{"compound": "GeSb2S2Te2", "space_group": "#160", "method": "LDA", "volume per atom [A^3/atom]": 25.8}
{"compound": "Cu2ZnSnSe3S", "space_group": "#1", "method": "PET-OMAD-S+D3(BJ) (machine-learned potential)", "volume per atom [A^3/atom]": 21.0}
{"compound": "MgO (magnesium oxide)", "method": "LDA", "volume per atom [A^3/atom]": 9.0, "experiment": "volume 9.35 Å³/atom (300 K, diffraction)"}
{"compound": "LaIr2Si2", "space_group": "#139", "method": "PET-OMat-S (machine-learned potential)", "volume per atom [A^3/atom]": 17.7, "experiment": "volume 17.18 Å³/atom (diffraction)"}
{"compound": "SnSiGe2", "space_group": "#160", "method": "PET-MAD-S 1.6 (machine-learned potential)", "volume per atom [A^3/atom]": 25.0}
{"compound": "ZnSiO3 (zinc metasilicate)", "space_group": "#12", "method": "PBE", "volume per atom [A^3/atom]": 9.8, "experiment": "ZnSiO3 (C2/c): volume 11.05 Å³/atom (diffraction)"}
{"compound": "FeSi-type RuGe", "method": "SevenNet-0 (machine-learned potential)", "volume per atom [A^3/atom]": 14.7}
{"compound": "α-titanium trichloride", "space_group": "#148", "method": "LDA", "volume per atom [A^3/atom]": 20.5, "experiment": "volume 24.04 Å³/atom (diffraction)"}
{"compound": "NiAgAl2", "space_group": "#166", "method": "WC", "volume per atom [A^3/atom]": 14.3}
{"compound": "Cd4Te3Se", "space_group": "#215", "method": "PET-OMat-S+D3(BJ) (machine-learned potential)", "volume per atom [A^3/atom]": 33.2}
{"compound": "Tl4In4I3ClBr4", "space_group": "I4mm", "method": "LDA", "volume per atom [A^3/atom]": 30.2}
{"compound": "ZnTe (zinc telluride)", "method": "LDA", "volume per atom [A^3/atom]": 26.6, "experiment": "volume 28.08 Å³/atom (diffraction)"}